First-principles data

Task: estimate the MACE-MPA-0 (machine-learned potential) result for Ta substituting for Mo in TiMoAg2Al4 in P4/mmm (1 in 4).
Answer: substitution energy 0.5 eV

Task: estimate the revPBE+D3 result for a neutral copper interstitial defect in ordered KMg0.5Zn0.5F3 in Fm-3m, cubic (30 atoms per supercell) (remark: doubtful).
Answer: total magnetic moment per cell 1 μB and largest atomic spin magnetic moment 0.369 μB

Task: estimate the PBE+D3(BJ) result for the neutral tellurium self-interstitial in ordered MoSe1.5Te0.5 in P3m1, trigonal (24 atoms per supercell) (remark: doubtful: the cells may differ in a second way, such as a distortion that only some of them made, so their differences needn't come from the stated change).
Answer: maximum host-atom displacement 2.825 Å

Task: estimate the GGA-PBEsol result for CrTi3ZrN5(110) surface in I4mm, tetragonal (8.6 Å slab).
Answer: density of states within about 0.2 eV of the Fermi energy 0.383 states/eV per atom, degree of spin polarisation around E_F -5.90 % and largest atomic spin magnetic moment 2.411 μB

Task: estimate the GGA-PBEsol result for GaAl2P3(11-20) surface in P3m1, trigonal (3.9 Å slab).
Answer: ionisation energy 5.9 eV

Task: estimate the GGA-PBE result for Pt2AgZn(110) surface in P4/mmm, tetragonal (4.0 Å slab).
Answer: surface energy σ 1.4 J m-2

Task: estimate the PBE0@PBE result for the (11-20) surface of hexagonal La2O2S in P-3m1 (8.1 Å film).
Answer: calculated bandgap 4.5 eV

Task: estimate the GGA-PBE result for ordered Ba0.5Sr0.5HfO3 in P4/mmm, tetragonal.
Answer: calculated bandgap 3.7 eV

Task: estimate the rSCAN result for cubic perovskite BaMoO3 in Pm-3m.
Answer: density of states within about 0.4 eV of the Fermi energy 0.389 states/eV per atom

Task: estimate the GGA-PBE result for neutral sulfur on the tin site in TiSnS4 in P2/m, monoclinic (24 atoms per supercell).
Answer: density of states within about 0.4 eV of the Fermi energy 0.131 states/eV per atom

Task: estimate the GGA-PBE result for the (11-20) surface of AgCuCl2 in P3m1 (3.9 Å film).
Answer: mean NN distance 2.286 Å, slab thickness d between the centres of the outermost atoms 2.658 Å and minimum nearest-neighbour distance 2.213 Å

Q: What does GGA-PBEsol give for ordered MgS0.6Se0.4(010) surface in Cm, monoclinic (6.1 Å slab)?
A: The E_vac − E_CBM is 3.2 eV.

Q: What does GGA-PBE give for IrCoGeSi in P2_1, monoclinic (remark: doubtful)?
A: The modulus of rigidity (Hill average) is 64.38 GPa, the polycrystalline Young's modulus (Hill) is 171.2 GPa, the Hill-averaged Poisson ratio is 0.330, the longitudinal wave velocity of the polycrystalline aggregate is 4.764 km/s, the speed of sound (shear waves, polycrystal) is 2.400 km/s and the θ_D^el is 340.1 K.

In experiments on unstrained ZnSe (wurtzite, P63mc), the band gap is 2.8 eV.
Task: estimate the PBE+D3(BJ) result for wurtzite ZnSe in P63mc (under +2% of biaxial strain in the (0001) plane).
Answer: calculated largest E_g near the Fermi energy 1.280 eV and calculated HOMO-LUMO gap 1.280 eV

Q: What does GGA-PBE give for a (0001)-oriented slab of Cu (roughly 8 Å in thickness, outermost Cu sites occupied by Rh)?
A: The density of states within about 0.2 eV of the Fermi energy is 1.010 states/eV per atom.

When SbO2 (C2/c) is measured, the volume is 12.66 Å³/atom (diffraction).
Q: What does GGA-PBEsol give for β-SbO2 in C2/c?
A: The V/N is 13 A^3/atom.